Simulation summary

Q: What does LDA give for LaWO4 (Cmmm, No. 65)?
A: The average volume per atom is 13.9 Å³ per atom.

Task: estimate the r2SCAN result for PbSnSeTe (Pmm2, No. 25).
Answer: average volume per atom 31.4 Å³ per atom

Task: estimate the rev-vdW-DF2 result for BeTe (P-3m1).
Answer: average volume per atom 23.4 Å³ per atom

Q: What does PET-MAD-S 1.6 (machine-learned potential) give for Rb3AlF6 (I4/mmm, No. 139)?
A: The average volume per atom is 17.9 Å³ per atom.

As measured, HgO (Pnma) has a volume of 16.07 Å³/atom (diffraction).
Task: estimate the optB88-vdW result for montroydite (mercuric oxide) (remark: doubtful: it relaxed to a cell whose proportions differ from the given one's by over 8%).
Answer: average volume per atom 14.9 Å³ per atom

Task: estimate the PBEsol result for Pb4GaTaO8 (Cmmm, No. 65) (at 4 GPa).
Answer: average volume per atom 13.8 Å³ per atom

Task: estimate the PBEsol result for Cs2CrClBr5 (I4mm, No. 107) (spins alternating (110) planes).
Answer: average volume per atom 31.6 Å³ per atom

Task: estimate the PBEsol result for HfPd2CoSi4 (Pm, No. 6).
Answer: average volume per atom 14.3 Å³ per atom

Experimentally, C2N2S (Pbca) has a volume of 18.88 Å³/atom (diffraction).
Task: estimate the r2SCAN+D3(BJ) result for C2N2S (Pbca, No. 61).
Answer: average volume per atom 16.9 Å³ per atom

In experiments on Ni2V2O7 (P21/c), the volume is 11.33 Å³/atom (diffraction).
Q: What does r2SCAN+rVV10 give for nickel pyrovanadate (C2/c, No. 15) (remark: not the ground state)?
A: The average volume per atom is 12.9 Å³ per atom.

Measurements on LaF3 (P63/mmc) find a volume of 13.70 Å³/atom (diffraction).
Q: What does BEEF-vdW give for lanthanum fluoride (P63/mmc, No. 194)?
A: The average volume per atom is 14.3 Å³ per atom.

Q: What does MACE-MPA-0+D3(BJ) (machine-learned potential) give for ordered W0.25Mo0.75Se2 (P-6m2, No. 187) (-2% biaxial strain in the (0001) plane)?
A: The average volume per atom is 19.8 Å³ per atom.

Task: estimate the PBEsol result for WNiCoCu (F-43m, No. 216).
Answer: average volume per atom 11.8 Å³ per atom

Q: What does B1WC give for Ba6SnO8 (Fm-3m, No. 225)?
A: The average volume per atom is 20.2 Å³ per atom.

Task: estimate the HSE06 result for Ga4Al3Sb4As3 (Imm2, No. 44).
Answer: average volume per atom 26.4 Å³ per atom

Q: What does r2SCAN give for BaMgAg2V2O8 (P-3, No. 147)?
A: The average volume per atom is 13.5 Å³ per atom.